DFT results

PET-OMAD-S (machine-learned potential) predicts that Na3SbS2Se2 (Fmm2, orthorhombic) has an atomic volume of 24.2 Å3/atom. PBEsol predicts that Ti3W3Al2C4 (P3m1, trigonal) has a formation enthalpy of -0.56 eV per atom. GAM predicts that Zn2HgO3 (C2/m) has an atomic volume of 13.2 Å3/atom. DD-r2SCANH gives YAt3 (Cmcm, orthorhombic) a calculated bandgap of 2.38 eV. optB88-vdW gives B2Ga2Al3As7 (R3m, rhombohedral) a calculated bandgap of 0.26 eV. HSE06 gives Ca2MgVO4 (Cmmm, orthorhombic) (remark: not the ground state) a highest Γ-point phonon frequency of the simulation cell of 572.4 cm-1, a maximum site-projected spin moment of 2.507 Bohr magnetons and an energy of mixing ΔE_mix (reference states: Mg3VO4 and Ca3VO4, both in space group Cmmm) of 102.6 meV/atom. PBEsol predicts that TaGe2 (P6422, hexagonal) (at the lattice parameters of TaSi2) (remark: without LO-TO splitting) has a highest optical phonon frequency at Γ of 293 cm-1. PET-MAD-S 1.6 (machine-learned potential) predicts that cubic MgTi2O4 (-1% strain applied along the [001] axis) has an atomic volume of 10.8 Å3/atom. r2SCAN gives CaCu2S2 (P-3m1) a calculated minimum direct energy gap of 1.620 eV. rVV10 gives Hf2TiSe3S3 (P1, triclinic) (at p = 6 GPa) an atomic volume of 20.8 Å3/atom. HSE06 predicts that LaV2Si2C (P4/mmm) has a frequency of the lowest Γ-point optical mode (negative values denote imaginary frequencies) of 161.3 cm-1. r2SCAN predicts that ordered Sc0.6Al0.4N (R-3m, rhombohedral) (remark: without LO-TO splitting) has a highest optical phonon frequency at Γ of 756 cm-1. r2SCAN predicts that ScInS2 (R-3m, rhombohedral) has a CBM effective mass of 0.87 m₀. r2SCAN+rVV10 predicts that NbVCo10 (C2/m, monoclinic) (remark: doubtful: it includes the strain energy of another functional's geometry) has an energy of mixing ΔE_mix (reference states: VCo5 and NbCo5, both in space group Cmmm) of 10.24 meV/atom. PET-OMat-S+D3(BJ) (machine-learned potential) gives Ga2Sb2Te5Se (Cm, monoclinic) an atomic volume of 31.6 Å3/atom. r2SCAN gives CaIn2Te4 (I4/m, tetragonal) a calculated minimum direct energy gap of 1.862 eV. HSE06@PBE predicts that NaLiSe (P4/nmm, tetragonal) has a calculated minimum direct energy gap of 3.429 eV. r2SCAN gives SrHfP2O8 (C2/m, monoclinic) (remark: doubtful) a hole effective mass (harmonic mean over directions) of 5.016 m₀. HSE12 gives Ta4Mo3 (P6/mmm) a calculated bandgap of 0.00 eV. PBEsol predicts that NiRu (P4/mmm) (on the lattice of NiPt) has a mean density of states in a window of roughly ±0.2 eV centred on EF of 1.449 states/eV per atom, an average vF of 3.626 10⁵ m/s and a maximum site-projected spin moment of 0.000 Bohr magnetons. r2SCAN gives Ca2LaAlN (P4/mmm) (on the lattice of Ca2LaInN) a product of resistivity and electron mean free path along the c direction of 13.95 10⁻¹⁶ Ω m². Measurements on Na3P (P63/mmc) find a volume of 23.32 Å³/atom (165 K, diffraction). LDA gives hexagonal Na3P an atomic volume of 21.8 Å3/atom. mBJ gives TaIrSn (F-43m, cubic) a hole effective mass (harmonic mean over directions) of 0.709 m₀. GAM predicts that Na5InO4 (C2/m, monoclinic) has a CBM effective mass of 0.34 m₀. HSE06 gives Mn2AgAl3 (P4/mmm, tetragonal) a magnetic moment per atom of 1.17 μB per atom. r2SCAN gives Ba2RuSnO6 (P4/mmm, tetragonal) (remark: doubtful) an atomic volume of 13.5 Å3/atom. mBJ gives KZnHgGaSe4 (I-4, tetragonal) a CBM effective mass of 0.24 m₀. PBEsol predicts that SrMg2Y (Fm-3m, cubic) has a single-crystal elastic constant C44 of 28.09 GPa, an unscreened plasma energy averaged over polarisation directions of 3.502 eV, a direction-averaged ρλ of 14.55 10⁻¹⁶ Ω m², an isotropic Poisson ratio (VRH) of 0.277, a longitudinal sound velocity vl (polycrystalline) of 4.123 km/s and an isotropic aggregate VS of 2.289 km/s. In experiments on unstrained PbS (Fm-3m), the volume is 25.91 Å³/atom (150 K, diffraction). r2SCAN+rVV10 predicts that galena (PbS) (+1.5% strain applied along the [110] axis) has an atomic volume of 26.4 Å3/atom. HSE12 predicts that TaNbAu (P4/nmm, tetragonal) (at the lattice parameters of TaNbPd) has a calculated bandgap of 0.00 eV. PBEsol predicts that Pb2Ge3 (C2/m) (remark: doubtful; metallic, and in good metals electrons carry most of the heat; the lattice part leaves out scattering by electrons, so may be too high) has a κl,avg (300 K) of 2.185 W/m-K and a direction-averaged lattice contribution to the thermal conductivity at 300 K with every element isotopically pure of 2.205 W/m-K. PET-OMat-S (machine-learned potential) gives InGa2NSb2 (Cm) an incompressibility of 55 GPa.